| Crystal | Symmetry | Case | Functional | Remark | Result | measured |
|---|---|---|---|---|---|---|
| HP1-SiS2 | P21/c | +2.4% uniaxial strain along [010] | DFT (LDA) | - | volume 22 Å³ per atom | unstrained SiS2 (I-42d): volume 21.34 Å³/atom (diffraction) |
| Al$_2$NP | P$\bar{4}$m2, no. 115 | uniaxial strain ε = -1.6% along [100] | DFT-PBEsol | doubtful | resistivity at 300 K 47 μΩ cm | - |
| AgInZrSe$_3$ (silver indium zirconium selenide) | P2$_1$/m, no. 11 | - | AM05 | doubtful | mean electron mass 1.39 electron masses | - |
| CaPtCuGe2 | I-4m2 | - | DFT-PBEsol | - | elastic constant C33 161.7 GPa; elastic constant C44 27.00 GPa; Drude plasma energy (mean over directions) 5.528 eV; Drude plasma energy (in the basal plane) 5.253 eV; Drude plasma energy (along c) 6.042 eV; resistivity times mean free path, ρλ (mean over directions) 11.58 10⁻¹⁶ Ω m² | - |
| PtNi$_3$Ge$_2$Si$_2$ | Amm2, no. 38 | - | DFT-r2SCAN | - | density of states within about 0.2 eV of the Fermi level 0.273 states/eV per atom | - |
| Au$_3$CuAg$_2$ intermetallic | C2/m, no. 12 | - | DFT-r2SCAN | - | bulk modulus 136 GPa | - |
| BiAsSeTe$_2$ | R$\bar{3}$m, no. 166 | constrained to the BiSbSeTe$_2$ lattice | DFT-r2SCAN | - | theoretical band gap 0.3 eV | - |
| Nb$_5$Cr intermetallic | Cmmm, no. 65 | - | MACE-MPA-0 (machine-learned potential) | without LO-TO splitting | top optical phonon 226 cm⁻¹ | - |
| Y2O2BrI | P4mm | +2.25% shear strain between [110] and [001] | N12-SX | - | theoretical smallest direct gap 4.855 eV | - |
| rock-salt ScN | - | uniaxial strain ε = +3% along [111] | DFT-HSE06 | - | volume 12 Å³ per atom | unstrained ScN (Fm-3m): volume 10.94 Å³/atom (diffraction) |
| Ga2AlBSb4 | P3m1 | +2% biaxial strain in the (0001) plane | OFR2 | - | volume 27 Å³ per atom | - |
| HfRh2Pt | P4/mmm | on the lattice of HfRh2Ni | HSE12 | - | theoretical band gap 0.0 eV | - |
| BaZnNiGa intermetallic | R3m, no. 160 | - | DFT-PBEsol | - | density of states within about 0.2 eV of the Fermi level 0.652 states/eV per atom; mean Fermi velocity 4.176 10⁵ m/s; shear modulus (Hill average) 15.90 GPa; Young's modulus (Hill average) 43.52 GPa; elastic constant C11 117.4 GPa; elastic constant C12 49.77 GPa | - |
| V$_2$AlC MAX phase | P6$_3$/mmc, no. 194 | uniaxial strain ε = +1.5% along [1$\bar{1}$00] | PET-MAD-S 1.6 (machine-learned potential) | without LO-TO splitting | top optical phonon 697 cm⁻¹ | - |
| Cd2SiS4 | I-42m | - | MACE-MPA-0+D3(BJ) (machine-learned potential) | - | volume 24 Å³ per atom | - |
| PbSi$_3$Ge$_4$ | R3m, no. 160 | -0.75% biaxial strain parallel to (0001) | DFT-r2SCAN | - | lattice constant a 4.008 Å; lattice constant c 40.28 Å; density 5.173 g/cm³; mean distance to the nearest neighbour 2.430 Å; shortest distance from Si to its first shell of neighbours 2.374 Å; longest distance from Si to its first shell of neighbours 2.440 Å | - |
| NaNCO | R$\bar{3}$, no. 148 | at a pressure of 4 GPa | DFT-r2SCAN | without LO-TO splitting | top optical phonon 2219 cm⁻¹ | - |
| MgBe$_2$N$_2$ (magnesium beryllium nitride) | P$\bar{3}$m1, no. 164 | - | PET-OMat-S+D3(BJ) (machine-learned potential) | - | volume 7 Å³ per atom | volume 7.70 Å³/atom (diffraction) |
| TaNi$_6$Ga intermetallic | P4/mmm, no. 123 | - | MACE-MPA-0 (machine-learned potential) | - | energy of formation -0.4 eV per atom | - |
| PbBr$_2$ (lead bromide) | Fm$\bar{3}$m, no. 225 | - | revPBE0 | without LO-TO splitting | top optical phonon 108 cm⁻¹ | - |
| Ti2AlRh | P4/mmm | - | MACE-MPA-0 (machine-learned potential) | doubtful: it relaxed to a cell whose proportions differ from the given one's by over 8% | lowest optical phonon at the zone centre (negative if imaginary) 108.0 cm⁻¹ | - |
| Zr$_2$Ge (zirconium germanide) | P4/nmm, no. 129 | - | PET-MAD-S 1.6 (machine-learned potential) | - | bulk modulus 106 GPa | - |
| Ba6S5Te | C2/m | +6.75% shear strain between [001] and [010] | DFT-HSE06 | - | theoretical smallest direct gap 2.863 eV | - |
| Ca$_2$ZnNi$_2$ intermetallic | Immm, no. 71 | - | vdW-DF-cx | - | density of states within about 0.2 eV of the Fermi level 0.507 states/eV per atom | - |